DFT results

DFT-PBE gives orthorhombic HfZrN$_2$ (#59) (ε = -2.25% along [010], all other strain components zero) a density of states within about 0.2 eV of the Fermi energy of 0.252 states/eV per atom, a total energy per atom referenced to zero strain of 10.63 meV atom⁻¹ and a uniaxial tensile stress (negative in compression) of -12.72 GPa.
DFT-r2SCAN predicts that IrCo3 (Pm-3m) has a magnetic moment of 1.74 μB/atom.
DFT-r2SCAN predicts that KYTi2O6 (Amm2) has a directional harmonic mean hole mass ⟨1/m$_h$*⟩⁻¹ of 1.314 m₀.
DFT-PBEsol predicts that rhombohedral Bi$_2$YGd (#166) (with the lattice vectors of GdYSb$_2$) (remark: doubtful: the average over energy may be far from the value at the Fermi level itself, and can even change the other way) has a density of states within about 0.2 eV of the Fermi energy of 0.187 states/eV per atom, an average Fermi velocity of 5.296 10⁵ m/s and a spin polarization near E$_F$ of -9.73 %.
WC predicts that Sc2HfO5 (Cmc21) (-3.6% uniaxial strain along [100], other dimensions held) has a theoretical E$_g$ of 4.82 eV.
DFT-PBEsol predicts that B1 aluminum nitride ([001], [110] shear strain component = +2.4%) has a mean nearest-neighbor separation of 2.022 Å, a shortest N–neighbor distance in the first coordination shell of 2.022 Å and a longest center-to-vertex distance in the N coordination polyhedron of 2.023 Å.
HSE06@PBE predicts that monoclinic Ba$_4$P$_2$FCl (#12) (+1% (010) biaxial strain) has a theoretical min. direct gap of 1.793 eV.
DFT-PBE predicts that B2 GaCo (#221) (remark: without LO-TO splitting) has a top zone-centre optical mode of 228 cm^-1.
DFT-r2SCAN predicts that Li2Zr2MnF14 (C2/m) has a magnetic moment of 0.16 μB/atom.
DFT-PBEsol gives cubic perovskite cesium lead tribromide ([001], [110] shear strain component = +1.8%) (remark: without LO-TO splitting) a top zone-centre optical mode of 93 cm^-1.
revTPSS gives trigonal CuAu$_2$Pd (#156) (at a pressure of 8 GPa) a density of states within about 0.2 eV of the Fermi energy of 0.398 states/eV per atom.
HSE06@PBE predicts that rhombohedral InLiPCl (#160) has a theoretical min. direct gap of 2.200 eV.
rigid-ion Morse (force field) gives trigonal titania (#154) an average volume per atom of 19.2 Å3/atom. Experimentally, TiO2 (P42/mnm) has a volume of 10.41 Å³/atom (diffraction).
DFT-r2SCAN gives wurtzite mercuric sulfide (#186) an average volume per atom of 26.2 Å3/atom. When HgS (F-43m) is measured, the volume is 25.05 Å³/atom (diffraction).
PET-OMat-S (machine-learned potential) gives orthorhombic La$_2$Se$_2$HI (#25) (-1% (100) biaxial strain) a total energy per atom referenced to zero strain of 0.945 meV atom⁻¹ and a mean in-plane stress σ$_∥$ (positive = tensile) of -0.524 GPa.
PBE+D3(BJ) predicts that cubic cerium(IV) oxide (uniaxially strained by +1% along [110]) has a lowest ω$_{opt}$(Γ) (< 0 if imaginary) of 289.3 cm^-1.
rev-vdW-DF2 predicts that tetragonal SnZnO$_2$ (#99) (at a pressure of 4 GPa) has a volume change of -12.77 %.
DFT (LDA) gives S (Pbam) (+2% uniaxial strain along [001]) (remark: doubtful) a total energy per atom referenced to zero strain of 5.760 meV atom⁻¹.
DFT-PBE predicts that gallium antimonide-I (-0.75% (110) biaxial strain) has a total energy per atom referenced to zero strain of 1.139 meV atom⁻¹ and a mean in-plane stress σ$_∥$ (positive = tensile) of -0.747 GPa.
DFT-r2SCAN gives trigonal HgZnSSe (#156) (at a pressure of 0.5 GPa) an average volume per atom of 24.2 Å3/atom.
MACE-MPA-0+D3(BJ) (machine-learned potential) predicts that OsAs2 (Pnnm) (on the lattice of FeAs2) has a K$_0$ of 390 GPa.
DFT-r2SCAN gives monoclinic hafnium orthosilicate (#11) (with the lattice vectors of HfTiO$_4$) an average electron effective mass of 0.75 m₀.
DFT-PBEsol predicts that ZrVCSi (R3m) has a formation enthalpy of -0.54 eV/atom.
DFT (LDA) gives SnZnSe2 (P4/mmm) an average volume per atom of 20.2 Å3/atom.